DFT results

1T-stannic selenide
functional: r²SCAN+D3(BJ)
lowest Γ-point phonon frequency excluding acoustic modes (imaginary reported as negative): 122.7 1/cm
in-plane (⊥ c) lattice thermal conductivity at 300 K: 9.753 W/mK
experiment: thermal conductivity 6.9 W/(m K) (single crystal, in the basal plane, 300 K, laser flash)

orthorhombic Al₄P₃As (Amm2, no. 38), -4.5% biaxial strain in the (010) plane
functional: DFT-r2SCAN
lowest Γ-point phonon frequency excluding acoustic modes (imaginary reported as negative): 86.95 1/cm
lattice thermal conductivity at 300 K, averaged over x, y and z: 56.55 W/mK
directionally averaged lattice thermal conductivity at 300 K without isotope scattering: 56.55 W/mK

Heusler TiPd₂Sn (Fm3̄m, no. 225)
functional: DFT-HSE06
lowest Γ-point phonon frequency excluding acoustic modes (imaginary reported as negative): 94.87 1/cm

wolframite-type magnesium wolframate
functional: r²SCAN+D3(BJ)
lowest Γ-point phonon frequency excluding acoustic modes (imaginary reported as negative): 100.1 1/cm
mean clamped-ion dielectric constant: 4.114
n_∞ (orientational average): 2.028
experiment: refractive index 2.0478 (at 633 nm, middle principal value, prism coupler)

SrHe2TiF6 (Fm-3m), on the lattice of CaHe2TiF6
functional: DFT-PBEsol
lowest Γ-point phonon frequency excluding acoustic modes (imaginary reported as negative): -98.70 1/cm
mean clamped-ion dielectric constant: 2.205
n_∞ (orientational average): 1.485
double refraction (n_e − n_o): 0.000

tetragonal Cd₅S₄Te (I4̄m2, no. 119)
functional: Stillinger-Weber (force field)
lowest Γ-point phonon frequency excluding acoustic modes (imaginary reported as negative): 56.99 1/cm

In7PSb6 (I-4m2)
functional: PET-OMAD-S (machine-learned potential)
lowest Γ-point phonon frequency excluding acoustic modes (imaginary reported as negative): 28.51 1/cm
lattice thermal conductivity at 300 K, averaged over x, y and z: 7.328 W/mK
in-plane (⊥ c) lattice thermal conductivity at 300 K: 8.350 W/mK
directionally averaged lattice thermal conductivity at 300 K without isotope scattering: 7.355 W/mK

monoclinic Bi₂TlO₄F (C2/m, no. 12)
functional: DFT-PBEsol
lowest Γ-point phonon frequency excluding acoustic modes (imaginary reported as negative): 51.18 1/cm
mean clamped-ion dielectric constant: 6.701
n_∞ (orientational average): 2.589

tetragonal CsNa₄CuO₂Se (P4/mmm, no. 123)
functional: HSE12
lowest Γ-point phonon frequency excluding acoustic modes (imaginary reported as negative): 43.94 1/cm

RuW3CN3 (Amm2)
functional: DFT-PBEsol
lowest Γ-point phonon frequency excluding acoustic modes (imaginary reported as negative): -158.0 1/cm

WPtAg (P4/nmm)
functional: DFT-r2SCAN
lowest Γ-point phonon frequency excluding acoustic modes (imaginary reported as negative): 39.91 1/cm

rhombohedral SrAu₄P₂ (R3̄m, no. 166)
functional: DFT-HSE06
lowest Γ-point phonon frequency excluding acoustic modes (imaginary reported as negative): -92.40 1/cm